When As2TeS2 [C2] is calculated with r²SCAN+rVV10, the mean atomic volume is 26.4 Å³ per atom.

We ran r²SCAN+rVV10 on NaLiHgGeSe4 [I-4] and found that its mean atomic volume is 26.0 Å³ per atom.

When CsRbCdSiSe4 [Pca2_1] is calculated with r2SCAN meta-GGA, the mean atomic volume is 32.4 Å³ per atom.

We ran r2SCAN meta-GGA on MnAg3 [P4/mmm] and found that its mean atomic volume is 16.9 Å³ per atom.

We ran r²SCAN+rVV10 on MgIn2N2 [R-3m] and found that its mean atomic volume is 14.4 Å³ per atom.

When K12Al2O5 [F-43m] is calculated with r2SCAN meta-GGA, the mean atomic volume is 51.1 Å³ per atom.

When MgNb2O6 (Pbcn) is measured, the volume is 11.31 Å³/atom (diffraction). When magnesium niobate [Pbcn] is calculated with HSE06 hybrid DFT, the mean atomic volume is 11.3 Å³ per atom.

We ran HSE06 hybrid DFT on HgGaAlSiAs4 [P222] and found that its mean atomic volume is 23.5 Å³ per atom.

When Pt6AsS11 [P2/m] is calculated with r2SCAN meta-GGA, the mean atomic volume is 20.2 Å³ per atom.

When Cs2HgSiTe4 [C2/c] is calculated with r²SCAN+rVV10, the mean atomic volume is 40.4 Å³ per atom.

We ran r2SCAN meta-GGA on Au2InAlTe4 [I-4] and found that its mean atomic volume is 31.6 Å³ per atom.

Experimentally, Sr2(NO3)(OH)3 (P-62m) has a volume of 11.20 Å³/atom (293 K, diffraction). We ran r2SCAN meta-GGA on Sr2(NO3)(OH)3 [P-62m] and found that its mean atomic volume is 11.2 Å³ per atom.

When In4Se [I4/m] is calculated with r²SCAN+rVV10, the mean atomic volume is 25.4 Å³ per atom.

We ran r2SCAN meta-GGA on ZnSc6N4 [I4/mmm] and found that its mean atomic volume is 13.7 Å³ per atom.

We ran HSE06+D3 on Sr3Cu2O6 [Cmmm] and found that its mean atomic volume is 13.9 Å³ per atom.

Experimentally, TiO2 (I41/amd) has a volume of 12.01 Å³/atom (diffraction). When anatase (titania) is calculated with r2SCAN meta-GGA, the mean atomic volume is 11.4 Å³ per atom.

As measured, TiNBr (Pmmn) has a volume of 18.26 Å³/atom (diffraction). We ran r²SCAN+rVV10 on alpha-titanium nitride bromide and found that its mean atomic volume is 18.2 Å³ per atom.

We ran r2SCAN meta-GGA on Mg4HfN4 [R-3m] and found that its mean atomic volume is 11.3 Å³ per atom.

In experiments on HgIn2Te4 (I-4), the volume is 33.81 Å³/atom (diffraction). When HgIn2Te4 [I-42m] is calculated with r²SCAN+rVV10, the mean atomic volume is 35.0 Å³ per atom.

In the lab, BaAl2Ge2 (I4/mmm) shows a volume of 23.56 Å³/atom (diffraction). When BaAl2Ge2 [I4/mmm] is calculated with DFT (PBEsol), the mean atomic volume is 22.5 Å³ per atom.

We ran r²SCAN+rVV10 on AgZn2AlTe4 [I-42m] and found that its mean atomic volume is 29.2 Å³ per atom.

When CaAg6Mg2Ge4O12 [C2/m] is calculated with r2SCAN meta-GGA, the mean atomic volume is 12.6 Å³ per atom.

We ran r2SCAN meta-GGA on MgBeSi2As4 [I-4] and found that its mean atomic volume is 21.1 Å³ per atom.

When Ga3Al [P42/mnm] is calculated with r2SCAN meta-GGA, the mean atomic volume is 20.5 Å³ per atom.